Computed values

hexagonal WTiSe4 (space group P-6m2, No. 187), neutral selenium vacancy (next to 3 Ti), supercell of 24 atoms / rev-vdW-DF2 / mean outward shift of the defect site's first shell of neighbours 0.274 Å / largest shift of a host atom 0.715 Å
monoclinic ordered CdS0.25Te0.75 (space group Pm, No. 6) / PBE / theoretical band gap 0.43 eV
CuPt-type In0.5Ga0.5As / PBEsol / lattice constant a 4.161 Å / lattice constant c 20.43 Å
trigonal VTaNbC3 (space group P3m1, No. 156), neutral niobium vacancy, 24-site supercell, all Δμ = 0 relative to the elemental phases / PBEsol / formation energy 4.89 eV
Nb2CO (space group P-6m2), (11-20) surface, 9.0 Å film / PBEsol (remark: doubtful: it includes the strain energy of another functional's geometry) / surface energy 2.78 J/m²
rhombohedral In3GaPAs3 (space group R3m, No. 160), neutral phosphorus vacancy, supercell of 32 atoms / PBEsol / mean outward shift of the defect site's first shell of neighbours -0.159 Å / largest shift of a host atom 0.996 Å
orthorhombic HfSnO4 (space group Cmmm, No. 65), substitutional tungsten on the tin site, biaxial ε∥ = +1.6% on (100) ≡ {110}_tet, doping level 1/4 / PBE / lattice constant a 6.847 Å / lattice constant b 7.008 Å / lattice constant c 3.274 Å / mean distance from the doped site to its 6 nearest neighbours 2.002 Å / change in volume per atom 0.553 %
LiNbO2 (space group P63/mmc), (11-20) surface, 4.3 Å film / PBEsol / mean distance to the nearest neighbour 1.933 Å / distance between the film's outermost nuclei 2.894 Å / shortest distance between two atoms 1.904 Å
cubic GaSb, (110) slab, 13.0 Å slab / HSE06@PBE / electron affinity 3.78 eV; vs observed: electron affinity = 4.06 eV (single crystal, (110) face, photoelectric threshold minus gap)
orthorhombic SnGe5 (space group Imm2, No. 44), (010) slab, H-passivated thin film, t = 18.5 Å / PBE+D3(BJ) / ionization energy 4.13 eV
ferroelectric LiTaO3 (space group R3c) / HSE06@PBE / theoretical band gap 5.65 eV; vs observed: band gap = 4.53 eV (powder, diffuse reflectance)
triclinic Cs2Ge2ICl2Br3 (space group P1, No. 1) / LDA / formation energy -1.41 eV per atom
monoclinic TaPO5 (space group C2/c, No. 15), substitutional arsenic on the phosphorus site, 1 out of 4 / r2SCAN / lattice constant a 7.516 Å / lattice constant b 7.424 Å / lattice constant c 7.446 Å / mean distance from the doped site to its 4 nearest neighbours 1.682 Å / change in volume per atom 1.833 %
B2 TiZn (space group Pm-3m), (110) surface, 10.9 Å film / HSE06 (remark: doubtful: the step to a band edge, which was taken from another method's bands, may not hold here) / theoretical band gap 0.00 eV
Pb5SnSe6 (space group C2/m), (010) surface, 6.4 Å film / MS2 (remark: doubtful: it includes the strain energy of another functional's geometry) / surface energy 0.53 J/m²
monoclinic BaSrPb2S4O16 (space group Pm, No. 6) / PBE / density 5.006 g/cm³ / mean distance to the nearest neighbour 1.678 Å / lattice constant a 7.124 Å / lattice constant b 5.524 Å / lattice constant c 8.628 Å / β of the conventional cell 90.84 °
orthorhombic Hf4N3 (space group Fmmm, No. 69) / PBE / lattice constant a 6.398 Å / lattice constant b 6.402 Å / lattice constant c 9.110 Å / density 13.46 g/cm³ / mean distance to the nearest neighbour 2.228 Å / mean distance from N to its 6 nearest neighbours 2.258 Å
tetragonal FeTe (space group P4/nmm), sheet, 1 layer / rev-vdW-DF2 (remark: doubtful) / density of states within about 0.2 eV of the Fermi level 0.506 states/eV per atom / spin polarisation near the Fermi level -15.69 %
BaNi2AsP (space group I4mm) / PBEsol / lattice constant a 3.961 Å / lattice constant c 11.89 Å / density 6.421 g/cm³ / mean distance to the nearest neighbour 2.472 Å / shortest distance between two atoms 2.224 Å
rutile MgF2, (100) slab, 9.4 Å slab / HSE06@PBE / theoretical band gap 8.60 eV; vs observed: bulk MgF2 (P42/mnm): optical gap = 11.8 eV (single crystal)
BSb, sheet / PBEsol / lattice constant a 3.713 Å / height between the outermost atoms 0.000 Å
Si3C (space group P-4m2), O substituting for C, 1 in 8 / PBE / density of states within about 0.4 eV of the Fermi level 0.097 states/eV per atom
CuPt-ordered Ga0.5Al0.5As (space group R3m, No. 160), substitutional germanium on the gallium site, 1 out of 7 / SevenNet-l3i5 (machine-learned potential) / substitution energy 0.87 eV
Bi3SbSe6, neutral Se vacancy (site 2 of 6) in a sheet, 20-atom cell / TPSS (remark: doubtful) / ionization energy 5.13 eV